Se₂TlYb (space group P6₃/mmc) by GGA-PBEsol → mean electron effective mass 0.32 m_e
Sb₂Sc₄SeSn (space group I4̄2m) by GGA-PBEsol (remark: doubtful) → mean electron effective mass 1.34 m_e
MgS (magnesium sulphide) (space group Cmcm) by mBEEF → mean electron effective mass 0.55 m_e
Li2Nb2Se3S (space group P3m1) by optB88-vdW → mean electron effective mass 0.53 m_e
3R-molybdenum diselenide, +1% uniaxial strain along [0001] by r2SCAN+D3(BJ) → mean electron effective mass 0.62 m_e; vs lab value: MoSe2 (1H monolayer, P63/mmc): electron mass = 0.8 m_e (monolayer, temperature dependence of Shubnikov-de Haas oscillation amplitude)
ordered Ga₂CS₀.₅Se₀.₅ (space group I4̄) by M06-SX → mean electron effective mass 0.30 m_e
BaIn2O4 (space group P21/m) by MS-B86bl → mean electron effective mass 0.34 m_e
Cd₂CuGaTe₄ (space group Pmn2₁) by r²SCAN → mean electron effective mass 0.08 m_e
wolframite-type gallium tantalate (space group P2/c), +1% biaxial strain in the (010) plane by GGA-PBEsol → mean electron effective mass 0.91 m_e
AsBi₂S₆SbSe₂ (space group P1) by r²SCAN → mean electron effective mass 0.87 m_e
Cs₃O₄Ta (space group I4̄2m) by LDA → mean electron effective mass 0.47 m_e
Cl₆GaTl (space group C2) by LDA → mean electron effective mass 0.60 m_e
C₄H₇I₂NTe₂ (space group Cc) by r²SCAN (remark: doubtful) → mean electron effective mass 2.52 m_e
C24H14N2O2Te2 (space group P21/c) by mBEEF (remark: doubtful) → mean electron effective mass 5.18 m_e
GeSe₂ (germanium diselenide) (space group I4̄2d), at 6 GPa by GGA-PBEsol → mean electron effective mass 0.31 m_e
Bi₂CdS₄ (space group R3̄m) by HSE06+D3 → mean electron effective mass 0.24 m_e